First-principles data

nickel diarsenide in No. 15, +2% uniaxial strain along [001] by DFT (PBEsol) -> min. optical phonon freq. at Γ (imag. as negative) 34.76 cm-1
zinc-blende FeN in F-43m, -2.4% biaxial strain in the (001) plane by PET-MAD-S 1.6 (machine-learned potential) -> volume per atom 9.0 A^3/atom [experiment: unstrained FeN (F-43m): volume = 9.99 Å³/atom (diffraction)]
cesium molybdenum sodium fluoride (Cs2MoNaF6) in No. 225 by MACE-MPA-0 (machine-learned potential) -> longitudinal wave speed c_L in a polycrystal 3.831 km s⁻¹, polycrystalline transverse sound velocity 2.138 km s⁻¹, elastic Debye temperature θ_D 266.9 K
cobalt zinc oxide (CoZn5O6) in No. 156, +2% biaxial strain in the (0001) plane by DFT (PBE) (remark: doubtful) -> density of states within about 0.4 eV of the Fermi energy 0.106 states/eV per atom, spin polarization P close to the Fermi level -81.64 %